Calculated properties

MEAM (force field) predicts that FeMn4 [I4/m] (at 12 GPa) has a volume of 11.5 Å³ per atom.

AM05 predicts that cubic AlIn2AgF6 [Fm-3m, No. 225] has a volume of 15.4 Å³ per atom.

SCAN+rVV10 predicts that C2ClNO [P-1] has a volume of 16.3 Å³ per atom.

r2SCAN+rVV10 predicts that orthorhombic Cu2GeS3 (copper germanium sulfide) [Imm2, No. 44] (uniaxially strained by -1.2% along [001]) has a volume of 18.0 Å³ per atom.

HSE06 hybrid DFT predicts that monoclinic NbScS4 [P2/c, No. 13] has a volume of 21.2 Å³ per atom.

r2SCAN+rVV10 gives tetragonal CoKO2 [P4/nmm, No. 129] (-1% equibiaxial strain in (001)) (remark: not the ground state) a volume of 13.9 Å³ per atom. Experimentally, unstrained CoKO2 (P4/nmm) has a volume of 14.36 Å³/atom (diffraction).

DFT (PBEsol) predicts that CdZn3O4 [P-4m2] (+1% uniaxial strain along [001]) has a volume of 12.7 Å³ per atom.

HSE06+D3(BJ) gives Mg2V2IBr7 [Cm] (remark: not the ground state) a volume of 25.9 Å³ per atom.

DFT (PBEsol) predicts that SrHg3Ga [I4mm] has a volume of 24.6 Å³ per atom.

PET-OMAD-S (machine-learned potential) gives rhombohedral ZrAg3Y3Te8 [R-3m, No. 166] a volume of 29.0 Å³ per atom.

MACE-MPA-0 (machine-learned potential) gives PdAuSn4 [P4/mmm] a volume of 25.0 Å³ per atom.

r2SCAN meta-GGA predicts that AlTi3N2 MAX phase has a volume of 11.9 Å³ per atom.

r2SCAN meta-GGA gives tetragonal ZrSc2In2 [I4/mmm, No. 139] a volume of 23.5 Å³ per atom.

optPBE-vdW gives tetragonal Li2PtCa [P4/mmm, No. 123] a volume of 19.7 Å³ per atom.

PET-OMat-S (machine-learned potential) gives tetragonal VZr2C3 [P4/mmm, No. 123] a volume of 11.8 Å³ per atom.

MACE-MPA-0 (machine-learned potential) predicts that monoclinic HfLaBa2O6 [C2/m, No. 12] has a volume of 17.1 Å³ per atom.